Simulation summary

## MoSn₃S₈ (molybdenum tin sulfide) in R-3m, #166, +2.4% biaxial strain in the (0001) plane, other dimensions held
PBE results
DOS within ~0.4 eV of EF: 0.493 states/eV per atom
E_strain: 5.875 meV atom⁻¹
mean in-plane stress σ∥ (positive = tensile): 1.660 GPa

## NbWMo2S8 in Pmm2
GFN1-xTB (tight binding) results
remark: without LO-TO splitting
top zone-centre optical mode: 426 1/cm

## PtOS in P4/nmm, on the lattice of ZrOS
PBEsol results
lowest optical phonon frequency at Γ (imaginary shown as negative): -380.5 1/cm

## SmZnSi (samarium zinc silicide) in P4/nmm, #129
MACE-MPA-0 (machine-learned potential) results
G_VRH: 45.11 GPa
E_Hill: 112.8 GPa
C11: 127.1 GPa
C12: 45.85 GPa
C13: 48.60 GPa
C33: 139.7 GPa

## ordered W₀.₇₅Mo₀.₂₅S₁.₅Se₀.₅ in P3m1, #156
GFN1-xTB (tight binding) results
average electron effective mass: 0.87 m0

## Pt₃Ti₃Ge₂Si in I-4m2, #119, +3% biaxial strain in the (001) plane
PBE results
V/N: 18 Å³/atom

## La₂YLuO₆ (lanthanum yttrium lutetium oxide) in P3m1, #156, +0.5% uniaxial strain along [11-20]
PBE results
remark: doubtful
hole eff. mass (directional harmonic avg.): 3.711 m0

## K₄CuCrS₄ (potassium copper chromium sulfide) in I222, #23
PW91 results
remark: doubtful: it includes the strain energy of another functional's geometry
ΔHf: -0.9 eV/atom

## Ni-In compound NiIn₂ in P-3m1, #164
PBEsol results
V/N: 19 Å³/atom

## BeGeSb2 in P3m1
PET-OMAD-S (machine-learned potential) results
V/N: 25 Å³/atom

## YTaO₄ (yttrium tantalum oxide) in P-4m2, #115
MACE-MPA-0 (machine-learned potential) results
remark: without LO-TO splitting
top zone-centre optical mode: 655 1/cm
experiment: YTaO4 (C2/c): highest zone-centre phonon 825 cm⁻¹ (powder, Raman at room temperature)

## PbSi₅Ge₆ in Cm, #8
vdW-DF-cx results
ΔHf: 0.1 eV/atom